DFT results

zinc-blende ZnS in F-43m by DFT-PBEsol => V/N 19.2 Å³/atom; vs measured: volume 19.84 Å³/atom (diffraction)
CuAu-ordered GaAlAs2 in P-4m2, -3.6% uniaxial strain along [001] by PBE+D3(BJ) => V/N 22.7 Å³/atom
BGaP2 in P-4m2, #115 by PET-OMAD-S (machine-learned potential) => V/N 15.4 Å³/atom
titanium diselenide in I41/amd, #141 by SevenNet-0 (machine-learned potential) => V/N 23.0 Å³/atom; vs measured: TiSe2 (P-3m1): volume 21.80 Å³/atom (diffraction)